compound; space group; case; measured; functional; cell volume per atom [Å³ per atom]
BaNi2Si; P6_3/mmc; -; -; r2SCAN; 19.7
LiBaSnGe; Cmcm; -; -; r2SCAN; 26.5
CsKNb2O6; I4mm; non-spin-polarized; -; r2SCAN; 16.9
La4Ge3S12; R3c; -; -; r2SCAN+rVV10; 23.3
Cs2Mo2O7 (cesium dimolybdate); C2/c; -; Cs2Mo2O7 (P21/c): volume 19.39 Å³/atom (293 K, diffraction); r2SCAN; 22.0
Ca2SbO3(OH)3; P31m; -; -; r2SCAN; 12.0
HfSnO4; P2_12_12; -; -; r2SCAN; 12.1
Hf3TiBN3; Pm-3m; -; -; r2SCAN; 11.7
UFe3B2; P6/mmm; -; volume 11.04 Å³/atom (diffraction); PBE; 10.6
Pt2H; R3m; -; -; r2SCAN+rVV10; 11.5
PbPtF8; C2; -; -; r2SCAN; 13.4
Nb2MoAl; P4_2/mmc; -; -; r2SCAN; 16.6
Ba3V2O8 (barium orthovanadate); R-3m; -; volume 15.79 Å³/atom (diffraction); r2SCAN; 15.9
LiPt3B; P-62m; -; volume 13.63 Å³/atom (diffraction); r2SCAN; 13.8
PbTaSbO6; P312; -; -; r2SCAN; 14.7
Y4PdTe4; P-43m; -; -; r2SCAN; 28.0